When Zn4STe3 in C2/m is calculated with DFT-PBEsol, the average DOS within approximately ±0.2 eV of the Fermi level is 0.343 states/eV per atom. We ran MS-B86bl on BeO in I4/m and found that its mean atomic volume is 8.2 Å^3/atom. In experiments on BeO (P63mc), the volume is 6.90 Å³/atom (diffraction). We ran MACE-MPA-0 (machine-learned potential) on L10 RhV and found that its lowest optical phonon frequency at Γ (imaginary shown as negative) is 118.5 1/cm. We ran DFT-PBEsol on Al$_4$Ni$_2$TaTi in Pmm2 and found that its mean atomic volume is 14.2 Å^3/atom. When GaP in I4mm is calculated with DFT-PBEsol, the mean atomic volume is 17.7 Å^3/atom. Experimentally, GaP (F-43m) has a volume of 20.24 Å³/atom (diffraction). When ordered Cd$_{0.25}$Zn$_{0.75}$WO$_4$ in P2 is calculated with mBEEF (remark: doubtful: it includes the strain energy of another functional's geometry), the formation energy from the elements is -2.05 eV per atom. When ordered Ta$_{0.5}$Nb$_{0.5}$W$_3$ in P4/mmm is calculated with HISS, the average DOS within approximately ±0.2 eV of the Fermi level is 0.284 states/eV per atom. We ran SevenNet-l3i5 (machine-learned potential) on Ga$_3$SiY$_6$Zn$_2$ in I4mm and found that its Hill shear modulus is 17.72 GPa, its polycrystalline Young's modulus (Hill) is 48.73 GPa, its elastic stiffness c11 is 95.24 GPa, its elastic stiffness c12 is 39.96 GPa, its elastic stiffness c13 is 58.85 GPa and its elastic stiffness c33 is 79.12 GPa. We ran PET-MAD-S 1.6 (machine-learned potential) on ordered In$_{0.5}$Al$_{1.5}$NAs in P3m1 (at 5 GPa) and found that its mean atomic volume is 16.7 Å^3/atom. When 3R-tungsten(IV) sulfide (+1.5% shear strain between [1-100] and [11-20]) is calculated with GFN1-xTB (tight binding), the strain energy is 1.000 meV atom⁻¹ and the shear stress is 1.259 GPa. We ran GFN1-xTB (tight binding) on CGeSi$_2$ in Pmn2$_1$ (+2.4% uniaxial strain along [010]) and found that its mean atomic volume is 16.4 Å^3/atom. When Rb$_3$AsO$_4$ (trirubidium arsenate) in P6$_3$ is calculated with DFT-r2SCAN, the electron band mass is 0.61 m0. When SiC (carborundum) in P-6m2 (-1% uniaxial strain along [11-20]) is calculated with ωB97X, the calculated E$_{gap}$ is 7.21 eV. As measured, unstrained SiC (α (hexagonal), P63mc) has a band gap of 3.0 eV. We ran DFT-PBEsol on 10H-zinc monosulfide (-2.4% biaxial strain in the (0001) plane) and found that its lowest optical phonon frequency at Γ (imaginary shown as negative) is 26.74 1/cm, its average electronic part of the relative permittivity is 6.105, its long-wavelength refractive index n$_∞$ averaged over polarisation directions is 2.471 and its birefringence (n$_e$ − n$_o$) is 0.052. Measurements on unstrained ZnS (F-43m) find an electronic permittivity of 5.13. Measurements on unstrained ZnS (wurtzite, P63mc) find a size of the birefringence of 0.02. Measurements on unstrained ZnS (zincblende, F-43m) find a refractive index of 2.25 (at 10600 nm). We ran PBEsol on HSE06 bands with spin–orbit coupling on ordered AlAs$_{0.5}$Sb$_{0.5}$ in R3m (+2% uniaxial strain along [0001]) and found that its electron mobility (directional average, 300 K) is 3156 cm²/Vs, its electron mobility parallel to the applied stress at 300 K is 2906 cm²/Vs, its average electron mobility perpendicular to the stress at 300 K is 3281 cm²/Vs, its p-type carrier mobility at 300 K (orientational average) is 621.0 cm²/Vs, its hole mobility along the stress direction at 300 K is 118.5 cm²/Vs and its average μ$_h$ normal to the stress axis at 300 K is 872.2 cm²/Vs. When ordered MgSn$_{0.75}$Ge$_{0.25}$N$_2$ in P1 is calculated with DFT-PBEsol, the v$_L$ (polycrystal) is 6.667 km/s, the aggregate shear-wave velocity V$_S$ is 3.637 km/s and the elastic Debye temperature θ$_D$ is 508.7 K. We ran GW (G₀W₀@r²SCAN) on Ag$_2$CdCl$_6$Pb in R3 and found that its calculated E$_g$^dir is 4.659 eV. When ordered Sc$_{0.75}$Al$_{0.25}$N in Cmmm is calculated with PBEsol on HSE06 bands with spin–orbit coupling (remark: doubtful), the electron mobility (directional average, 300 K) is 698.3 cm²/Vs, the electron mobility at 300 K averaged over directions in the strained plane is 585.4 cm²/Vs, the electron mobility perpendicular to the strained plane at 300 K is 924.0 cm²/Vs, the p-type carrier mobility at 300 K (orientational average) is 375.4 cm²/Vs, the mean μ$_p$ within the strained plane at T = 300 K is 388.9 cm²/Vs and the mobility of holes along the normal to the strained plane at T = 300 K is 348.4 cm²/Vs. We ran TASK on ordered In$_{0.8}$Al$_{0.2}$Sb in I-4m2 and found that its electron band mass is 0.04 m0. When AgSn$_2$Y in P4/mmm is calculated with DFT-HSE06, the average DOS within approximately ±0.2 eV of the Fermi level is 0.329 states/eV per atom. We ran DFT-r2SCAN on CSi$_6$Sn in P-42m and found that its elastic stiffness c44 is 72.30 GPa, its Voigt-Reuss-Hill Poisson ratio ν$_{VRH}$ is 0.240, its empirical-model Hv is 9.458 GPa, its v$_L$ (polycrystal) is 7.415 km/s, its aggregate shear-wave velocity V$_S$ is 4.339 km/s and its elastic Debye temperature θ$_D$ is 540.0 K. We ran DFT-PBEsol on In4AlPAs4 in I-4m2 and found that its Hill shear modulus is 29.70 GPa, its polycrystalline Young's modulus (Hill) is 76.56 GPa, its elastic stiffness c11 is 107.0 GPa, its elastic stiffness c12 is 27.93 GPa and its elastic stiffness c13 is 47.29 GPa. We ran r²SCAN+D3(BJ) on H$_3$KNa$_2$ in Immm and found that its formation energy from the elements is -0.29 eV per atom. When In3AlP3Sb in Pmm2 is calculated with DFT-r2SCAN, the calculated E$_g$^dir is 0.891 eV. When Sr2ScTaO6 in R-3 is calculated with r²SCAN+D3(BJ)-ATM, the formation energy from the elements is -3.55 eV per atom. We ran DFT-PBEsol on Ag$_2$CoInPd in P3m1 (+0.8% biaxial strain in the (0001) plane) (remark: without LO-TO splitting) and found that its maximum zone-center phonon frequency (no LO-TO splitting) is 207 1/cm. When F$_3$MoNa$_3$O$_3$ in R3 is calculated with DFT (LDA), the formation energy from the elements is -2.67 eV per atom. We ran PET-OMat-S (machine-learned potential) on Nb2V3Al in R-3m and found that its formation energy from the elements is -0.13 eV per atom. When Au$_2$MgS$_4$ in I4$_1$/a is calculated with DFT-PBEsol (remark: doubtful: two programs disagree under PBEsol), the reciprocal of the direction-averaged inverse hole effective mass is 0.995 m0. We ran DFT-PBEsol on MoPt$_2$ in Fd-3m and found that its orientationally averaged ρλ figure of merit is 26.04 10⁻¹⁶ Ω m². We ran DFT-PBEsol on AlAs$_2$BaCu in I-4m2 and found that its bulk elastic modulus is 63 GPa. We ran DFT-HSE06 on Pt$_2$Ta in Immm (remark: without LO-TO splitting) and found that its maximum zone-center phonon frequency (no LO-TO splitting) is 175 1/cm.